Calculated properties

Cu1 F6 H2 Hg1 (P21/c)
functional: r2SCAN meta-GGA
volume per atom: 12 Å³ per atom

intermetallic La4Mg3Pd (P4/mmm)
functional: r2SCAN meta-GGA
volume per atom: 30 Å³ per atom

intermetallic Mg2RhBi (P4/mmm)
functional: r2SCAN meta-GGA
volume per atom: 20 Å³ per atom

CrMn2AsN (I-42m)
functional: r2SCAN meta-GGA
volume per atom: 13 Å³ per atom

thulium yttrium indium telluride Tm2YIn3Te6 (C2/m)
functional: r2SCAN+rVV10
volume per atom: 33 Å³ per atom

intermetallic ScAu8Ga2 (C2/m)
functional: r2SCAN meta-GGA
volume per atom: 18 Å³ per atom

As1 Ba1 Bi1 O5 (C2/m)
functional: r2SCAN meta-GGA
volume per atom: 16 Å³ per atom

C15H15N3OS (P-1)
functional: r2SCAN+rVV10
volume per atom: 9 Å³ per atom

Cu2 Gd2 O2 S1 Se1 (P4mm)
functional: r2SCAN meta-GGA
volume per atom: 16 Å³ per atom

trizinc tellurate (P21/c)
functional: r2SCAN meta-GGA
volume per atom: 11 Å³ per atom
experiment: Zn3TeO6 (C2/c): volume = 11.32 Å³/atom (293 K, diffraction)

intermetallic YRh2Ga (Fm-3m)
functional: r2SCAN meta-GGA
volume per atom: 16 Å³ per atom

intermetallic EuGa (C2/m)
functional: r2SCAN meta-GGA
volume per atom: 26 Å³ per atom
experiment: EuGa (P-1): volume = 27.53 Å³/atom (diffraction)

YSc5Pd4 (P4/mmm)
functional: r2SCAN meta-GGA
volume per atom: 20 Å³ per atom

Al1 Co2 Hf2 Ir2 Zn1 (P-4m2)
functional: r2SCAN meta-GGA
volume per atom: 15 Å³ per atom

C20H22Mo2N2O8 (P-1)
functional: r2SCAN+rVV10
volume per atom: 10 Å³ per atom

Mn2FeZnC (P4/mmm)
functional: r2SCAN meta-GGA
volume per atom: 12 Å³ per atom